Crystal & Space group & Case & Functional & Remark & Result & experiment \\
\hline
Hf3Ti4TaN8 & R-3m, No. 166 & - & vdW-DF2 & - & electronic density of states near the Fermi level (within about 0.4 eV) 0.420 states/eV per atom & - \\
TiNi12Sb3 & P4/mmm, No. 123 & - & DFT-LDA & doubtful: it includes the strain energy of another functional's geometry & heat of formation -0.3 eV atom⁻¹ & - \\
MgHN(110) slab & Ama2, No. 40 & 8.8 Å thick layer & HSE & - & VBM depth below vacuum 5.3 eV & - \\
LaCu2GaSn & P4/nmm & (100) surface, 6.6 Å film & r2SCAN+SOC & doubtful: the cells may differ in a second way, such as a distortion that only some of them made, so their differences needn't come from the stated change & work function φ 3.8 eV & - \\
RuIrO4 & I41md, No. 109 & - & r²SCAN & - & volume per atom 10 Å^3/atom & - \\
K7TaAs4 & Pmn21, No. 31 & V_K^0 defect (16-fold site), periodic cell with 24 atoms & r2SCAN+rVV10 & - & total magnetic moment per cell 0.993 Bohr magnetons; largest local spin magnetic moment μ_spin 0.177 Bohr magnetons & - \\
La2Ni2Zn(100) slab & Immm, No. 71 & 8.6 Å thick layer & HSE12s+SOC & - & calculated E_gap 0.0 eV & - \\
RbK2Bi & P-6m2 & - & GGA-PBEsol & without LO-TO splitting & maximum zone-center phonon frequency (no LO-TO splitting) 119 cm^-1 & - \\
beta-FeSi2 & - & S_Si defect (site 2 of 2), 1 of 16 replaced & PBEsol+DMFT & - & largest screened d-shell local moment in the paramagnetic phase 0.297 Bohr magnetons; instantaneous d-shell moment (maximum over sites) 1.593 Bohr magnetons & - \\
SrMnGe(100) slab & P4/nmm, No. 129 & 7.9 Å thick layer & GGA-PBEsol & - & average nearest-neighbor distance 2.616 Å; slab thickness d between the centres of the outermost atoms 6.291 Å; minimum distance between any two atoms 2.335 Å & - \\
Sr2AuCu3Sn4 & C222, No. 21 & - & GGA-PBEsol & - & electronic density of states near the Fermi level (within about 0.4 eV) 0.401 states/eV per atom & - \\
Hf2Nb2CoNiGe4 & Cm, No. 8 & - & PET-OMat-S (machine-learned potential) & - & bulk modulus K 164 GPa & - \\
RbKN4 & C2/m, No. 12 & - & GGA-PBEsol & - & volume per atom 19 Å^3/atom & - \\
akimotoite (MgSiO3) & R-3 & - & DSH & - & calculated maximum gap around the Fermi energy 10.14 eV; calculated highest occupied to lowest unoccupied eigenvalue gap 10.14 eV & MgSiO3 (enstatite, Pbca): band gap 8.8 eV (300 K, normal-incidence specular reflectance) \\
Sr2Bi2O2Se3 & C2/m & - & GGA-PBEsol & - & volume per atom 24 Å^3/atom & Sr2Bi2O2Se3 (P21/c): volume 24.33 Å³/atom (295 K, diffraction) \\
In3GaAs2SbP & C2, No. 5 & - & r²SCAN & - & Sb–neighbour distance averaged over the 4 closest atoms 2.750 Å; P–neighbour distance averaged over the 4 closest atoms 2.533 Å & - \\